Computed values

Calculations on α-aluminum hydride with hybrid DFT (HSE06) yield a theoretical minimum direct band gap of 3.59 eV. In the lab, AlH3 (R-3c) shows an optical gap of 3.72 eV (powder, UV-vis diffuse reflectance absorption edge).
Calculations on Na2PdTeSe (space group Cmc21) with hybrid DFT (HSE06) yield a theoretical minimum direct band gap of 1.84 eV.
With hybrid DFT (HSE06), we obtain for the thallium bismuth oxide TlBiO2 (space group No. 6) a theoretical minimum direct band gap of 2.96 eV, a density ρ of 8.33 g cm⁻³ and a formation energy ΔEcp relative to the most competing phases of 34 meV atom⁻¹.
With hybrid DFT (HSE06), we obtain for Tm2GeI2 (space group R-3m) (remark: 4f levels left out) a theoretical minimum direct band gap of 0.97 eV.
Calculations on antimony oxychloride (space group No. 12) with hybrid DFT (HSE06) yield a theoretical minimum direct band gap of 3.55 eV.
With DFT (r2SCAN), we obtain for CdReCO6 (space group P-1) a theoretical minimum direct band gap of 3.70 eV.
With hybrid DFT (HSE06), we obtain for NaTiO(BO3) (space group No. 62) a theoretical minimum direct band gap of 4.44 eV.
Calculations on RbPS2 (space group No. 74) with HSE06+D3 yield a theoretical minimum direct band gap of 0.47 eV, a density ρ of 2.79 g cm⁻³ and a formation energy ΔEcp relative to the most competing phases of 89 meV atom⁻¹.
With hybrid DFT (HSE06), we obtain for Ra2P2Se6 (space group No. 166) a theoretical minimum direct band gap of 2.02 eV and a theoretical band-gap energy (incl. SOC) of 1.71 eV.
With DFT (r2SCAN), we obtain for the lutetium zirconium fluoride Lu2ZrF10 (space group No. 4) a theoretical minimum direct band gap of 6.04 eV.
Calculations on NaLi2BrCl2 (space group No. 36) with DFT (r2SCAN) yield a theoretical minimum direct band gap of 5.63 eV.
With hybrid DFT (HSE06), we obtain for NaScO2 (space group Fd-3m) a theoretical minimum direct band gap of 5.36 eV.